DFT results

r²SCAN gives NbO4Zr in P-4m2, no. 115 a DOS near EF (about ±0.2 eV) of 0.648 states/eV per atom.
GGA-PBEsol predicts that TiW in P2_1/m, no. 11 (+1.5% biaxial strain in the (001) plane) has a DOS near EF (about ±0.2 eV) of 1.161 states/eV per atom, an average vF of 3.323 10⁵ m/s, a ΔE vs. the undeformed cell of 5.683 meV atom⁻¹ and a direction-averaged in-plane stress σip (positive for tension) of 3.822 GPa.
GGA-PBE predicts that C2CrNb in R-3m, no. 166 has a DOS near EF (about ±0.2 eV) of 0.522 states/eV per atom, an average vF of 3.700 10⁵ m/s, a spin polarization near the Fermi level of 29.42 % and a largest local spin magnetic moment μ_spin of 1.830 Bohr magnetons.
GGA-PBEsol predicts that CaLiSi in P4/nmm has a DOS near EF (about ±0.2 eV) of 0.489 states/eV per atom.
GGA-PBE gives AlInNSb in P3m1, no. 156 (+2% uniaxial strain along [0001], other dimensions held) a DOS near EF (about ±0.2 eV) of 0.243 states/eV per atom, a ΔE vs. the undeformed cell of 3.574 meV atom⁻¹ and a uniaxial stress (tension positive) of 2.515 GPa.
GGA-PBEsol predicts that Ge3Ni2Pd2Si in Pm, no. 6 (+3% biaxial strain in the (001) plane) has a DOS near EF (about ±0.2 eV) of 0.300 states/eV per atom, a ΔE vs. the undeformed cell of 13.90 meV atom⁻¹ and a direction-averaged in-plane stress σip (positive for tension) of 5.122 GPa.
GGA-PBEsol gives GeSb2SeTe3 in R3m (+1.2% uniaxial strain along [0001]) (remark: doubtful) a DOS near EF (about ±0.2 eV) of 0.236 states/eV per atom.
GGA-PBE predicts that Co2PdPtSi2 in P-4m2, no. 115 (+4.5% uniaxial strain along [001], other dimensions held) has a DOS near EF (about ±0.2 eV) of 0.562 states/eV per atom, a ΔE vs. the undeformed cell of 24.44 meV atom⁻¹ and a uniaxial stress (tension positive) of 12.00 GPa.
GGA-PBE gives cubic perovskite SrNbO3 in Pm-3m (-3% uniaxial strain along [001], other dimensions held) a DOS near EF (about ±0.2 eV) of 0.224 states/eV per atom.
PBE+D3(BJ) gives ZrVS2Se2 in Pm (+2% uniaxial strain along [001], other dimensions held) a DOS near EF (about ±0.2 eV) of 0.477 states/eV per atom, a spin polarization near the Fermi level of 79.78 %, a largest local spin magnetic moment μ_spin of 1.101 Bohr magnetons, a ΔE vs. the undeformed cell of 2.693 meV atom⁻¹ and a uniaxial stress (tension positive) of 2.313 GPa.
optB88-vdW predicts that BC2Ge2 in I4/mmm, no. 139 has a DOS near EF (about ±0.2 eV) of 0.149 states/eV per atom.
GGA-PBE predicts that W6PtAl in Pm-3 (+1% biaxial strain in the (001) plane) has a DOS near EF (about ±0.2 eV) of 0.441 states/eV per atom, a ΔE vs. the undeformed cell of 5.906 meV atom⁻¹ and a direction-averaged in-plane stress σip (positive for tension) of 5.975 GPa.
BLYP gives MoW4 in C2/m, no. 12 a DOS near EF (about ±0.2 eV) of 0.543 states/eV per atom.
revPBE predicts that a sheet of NiTa2S4 (on the lattice of LiTa2S4) has a DOS near EF (about ±0.2 eV) of 0.529 states/eV per atom.
GGA-PBEsol predicts that Ag2Cu4Ni in I4mm, no. 107 (at 12 GPa) has a DOS near EF (about ±0.2 eV) of 0.334 states/eV per atom.
DFT-LDA predicts that MnNi in P4/mmm, no. 123 (on the lattice of NiPt) has a DOS near EF (about ±0.2 eV) of 1.277 states/eV per atom, an average vF of 2.742 10⁵ m/s, a spin polarization near the Fermi level of 7.73 % and a largest local spin magnetic moment μ_spin of 3.168 Bohr magnetons.
AM05 predicts that GaNZn3 in Pm-3m, no. 221 has a DOS near EF (about ±0.2 eV) of 0.431 states/eV per atom.
GGA-PBEsol predicts that Hf3N2Zr in Amm2, no. 38 has a DOS near EF (about ±0.2 eV) of 0.436 states/eV per atom.
GGA-PBE gives cubic perovskite lead metagermanate (remark: doubtful) a DOS near EF (about ±0.2 eV) of 0.046 states/eV per atom.
TPSS predicts that Al3CoCu3 in Imm2, no. 44 has a DOS near EF (about ±0.2 eV) of 0.378 states/eV per atom.
optB88-vdW predicts that MoTa in Cmmm, no. 65 (+1.6% biaxial strain in the (001) plane, other dimensions held) has a DOS near EF (about ±0.2 eV) of 0.737 states/eV per atom, an average vF of 6.469 10⁵ m/s, a ΔE vs. the undeformed cell of 12.41 meV atom⁻¹ and a direction-averaged in-plane stress σip (positive for tension) of 7.150 GPa.
GGA-PBEsol predicts that Fe2O6SrZr in P4/mmm, no. 123 (at 12 GPa) has a DOS near EF (about ±0.2 eV) of 0.522 states/eV per atom, a spin polarization near the Fermi level of -56.11 % and a largest local spin magnetic moment μ_spin of 1.438 Bohr magnetons.
r²SCAN gives CNbSiW in R3m, no. 160 (+1.2% biaxial strain in the (0001) plane) a DOS near EF (about ±0.2 eV) of 0.710 states/eV per atom, an average vF of 4.079 10⁵ m/s, a ΔE vs. the undeformed cell of 1.736 meV atom⁻¹ and a direction-averaged in-plane stress σip (positive for tension) of 2.007 GPa.
GGA-PBE predicts that Ag2YAuCl6 in Fm-3m (on the lattice of K2YAuCl6) (remark: doubtful) has a DOS near EF (about ±0.2 eV) of 0.132 states/eV per atom.
In the lab, NiAl (Pm-3m) shows a shear modulus of 71.5 GPa (polycrystal, 295 K), a Young's modulus of 193 GPa (polycrystal, 295 K), a C11 of 211.5 GPa (B2) and a C12 of 143 GPa (B2, single crystal, 298 K). r²SCAN gives B2 nickel monoaluminide in Pm-3m, no. 221 a DOS near EF (about ±0.2 eV) of 0.400 states/eV per atom, an average vF of 7.222 10⁵ m/s, an arithmetic mean of the Voigt and Reuss shear moduli of 84.08 GPa, an E_Hill of 217.7 GPa, a single-crystal elastic constant C11 of 231.1 GPa and a single-crystal elastic constant C12 of 149.4 GPa.
rev-vdW-DF2 gives NbSe3TeW in P3m1, no. 156 a DOS near EF (about ±0.2 eV) of 0.514 states/eV per atom.
PW91 gives Cu2CdZnO4 in P4/mmm a DOS near EF (about ±0.2 eV) of 0.490 states/eV per atom.
GGA-PBE predicts that Co2GeSi in P4/mmm, no. 123 has a DOS near EF (about ±0.2 eV) of 0.533 states/eV per atom, an average vF of 3.735 10⁵ m/s, a spin polarization near the Fermi level of -18.08 % and a largest local spin magnetic moment μ_spin of 0.514 Bohr magnetons.
DFT-LDA gives HNiTa in Cm, no. 8 (on the lattice of TaVH) a DOS near EF (about ±0.2 eV) of 0.660 states/eV per atom and an average vF of 3.345 10⁵ m/s.
GGA-PBE gives NbTaW2 in P2/m, no. 10 (+3% uniaxial strain along [010]) a DOS near EF (about ±0.2 eV) of 0.693 states/eV per atom, a ΔE vs. the undeformed cell of 7.442 meV atom⁻¹ and a uniaxial stress (tension positive) of 5.242 GPa.
GGA-PBEsol gives SrGa2 (strontium digallide) in P6/mmm, no. 191 (-3% uniaxial strain along [1-100]) a DOS near EF (about ±0.2 eV) of 0.428 states/eV per atom, an average vF of 5.744 10⁵ m/s and a uniaxial stress (tension positive) of -3.726 GPa.
LAK gives Co3PtSi4 in R3, no. 146 (+2% uniaxial strain along [0001]) a DOS near EF (about ±0.2 eV) of 0.433 states/eV per atom.